Computed values

- monoclinic CuCd(SeO3)2 (P2_1/c, No. 14): rev-vdW-DF2 lattice constant a 7.585 angstrom, unit cell dimension b 10.476 angstrom, lattice constant c 7.219 angstrom, angle between the a and c axes 93.77 °
- pyrite-type MnSe2: vdW-DF2 volume 24 Å^3/atom; vs experiment: volume 22.02 Å³/atom (diffraction)
- cubic HoN (Fm-3m, No. 225): AM05 volume 14 Å^3/atom; vs experiment: volume 14.47 Å³/atom (diffraction)
- beta-MgMoO4: RPBE lattice constant a 10.534 angstrom, unit cell dimension b 9.569 angstrom, lattice constant c 7.164 angstrom, angle between the a and c axes 105.91 °
- o-LuFeO3: vdW-DF-cx lattice constant a 5.575 angstrom, unit cell dimension b 7.502 angstrom, lattice constant c 5.153 angstrom; vs experiment: a = 5.547, b = 7.565, c = 5.213 Å (diffraction, on the paper's own axes)
- GdSi (Pnma): HSEsol magnetic moment per atom 3.7 μB/atom; vs experiment: saturation moment per atom 3.65 μB (single crystal, in a saturating field, 4.2 K, pulsed-field magnetization up to 40 T)
- monoclinic Na2IrO3 (C2/m, No. 12): LAK local spin moment on Ir 0.51 μ_B; vs experiment: ordered moment 0.22 μB (single crystal, for Ir, single-crystal neutron diffraction)
- monoclinic H3PO4 (P2_1/c, No. 14): vdW-DF-cx volume 10 Å^3/atom; vs experiment: volume 8.77 Å³/atom (295 K, diffraction)
- tetragonal K2ZnSn2Se6 (P4/ncc, No. 130): rev-vdW-DF2 volume 30 Å^3/atom; vs experiment: volume 29.55 Å³/atom (293 K, diffraction)
- α-ZrCr2: HSE06+D3 volume 17 Å^3/atom; vs experiment: volume 15.65 Å³/atom (diffraction)
- corundum-type Mg4Ta2O9 (P-3c1), on the r2SCAN structure: HSE06 with spin-orbit coupling calculated minimum vertical gap between the valence and conduction bands 5.92 eV
- α-Cs3Sb2Cl9 (P321, No. 150): BEEF-vdW calculated minimum vertical gap between the valence and conduction bands 2.64 eV; vs experiment: Cs3Sb2Cl9 (orthorhombic beta phase, Pnma): optical gap 2.86 eV (UV-vis absorption)
- rhombohedral B4C: r2SCANh K_0 238 GPa; vs experiment: bulk modulus 253.7 GPa (298 K)
- jadarite NaLiHSiB3O8: B3LYP calculated minimum vertical gap between the valence and conduction bands 7.31 eV
- orthorhombic Sb2Se3 (Pnma, No. 62): vdW-DF-cx calculated minimum vertical gap between the valence and conduction bands 0.81 eV; vs experiment: smallest direct gap 1.22 eV
- AuBe5-type ZrNi5 (F-43m, No. 216): vdW-DF2 sound velocity, longitudinal 5.51 km s⁻¹, shear sound velocity 2.90 km s⁻¹, Debye temperature T_D 405 K; vs experiment: Debye temperature 485 K (AuBe5 type)
- orthorhombic MgIn2S4 (Imma, No. 74): BLYP lattice constant a 7.840 angstrom, unit cell dimension b 7.789 angstrom, lattice constant c 10.993 angstrom
- anatase (TiO2): revTPSS ΔH_f -3.1 eV atom⁻¹; vs experiment: formation enthalpy -3.246 eV/atom (anatase, 298 K)
- antifluorite Li2S: rVV10 ΔH_f -1.4 eV atom⁻¹; vs experiment: formation enthalpy -441.4 kJ/mol (298.15 K)
- alpha-BeSO4, structure relaxed at the r²SCAN level: RPA ΔH_f -2.0 eV atom⁻¹; vs experiment: formation enthalpy -288.05 kcal/mol (α, 298 K)
- cubic CoPt3 (Pm-3m, No. 221): rev-vdW-DF2 volume 14 Å^3/atom; vs experiment: volume 14.06 Å³/atom (diffraction)
- rhombohedral Th3N4 (R-3m, No. 166): revTPSS lattice constant a 3.880 angstrom, lattice constant c 27.085 angstrom; vs experiment: a = 3.875, c = 27.39 Å
- huebnerite MnWO4: r2SCANh (remark: without LO-TO splitting) highest-frequency Γ mode without LO–TO splitting 885 cm^-1; vs experiment: highest zone-centre phonon 885 cm⁻¹ (Raman and IR spectroscopy)
- orthorhombic YFeO3: PBE+U ΔH_f -2.8 eV atom⁻¹
- orthorhombic EuMnO3: PBE+U lattice constant a 5.596 angstrom, unit cell dimension b 7.759 angstrom, lattice constant c 5.464 angstrom; vs experiment: a = 5.866, b = 7.448, c = 5.34 Å (diffraction, on the paper's own axes)
- rock-salt SrO: BLYP lattice constant a 5.248 angstrom; vs experiment: a = 5.16 Å (cubic)
- hexagonal NbCo3 (P6_3mc, No. 186): r2SCAN+D3 magnetic moment per atom 1.2 μB/atom; vs experiment: NbCo3 (C15, Fd-3m): saturation moment per atom 0.128 μB
- Heusler Ni2VSn (Fm-3m): OFR2 volume 13 Å^3/atom; vs experiment: volume 13.74 Å³/atom (diffraction)
- chalcopyrite ZnGeAs2 (I-42d, No. 122), structure relaxed at the r²SCAN level: CAM-B3LYP calculated band gap 3.2 eV; vs experiment: band gap 1.15 eV (chalcopyrite, at Γ)
- tetragonal Bi2O2Se (I4/mmm, No. 139): vdW-DF2 lattice constant a 4.029 angstrom, lattice constant c 12.853 angstrom; vs experiment: a = 3.88, c = 12.16 Å (tetragonal layered)
- cubic ThO2 (Fm-3m, No. 225): revPBE lattice constant a 5.641 angstrom; vs experiment: a = 5.59 Å (cubic)
- hexagonal BaMnO3 (P6_3mc, No. 186): GGA-PBE volume 14 Å^3/atom; vs experiment: BaMnO3 (P63/mmc): volume 13.03 Å³/atom (diffraction)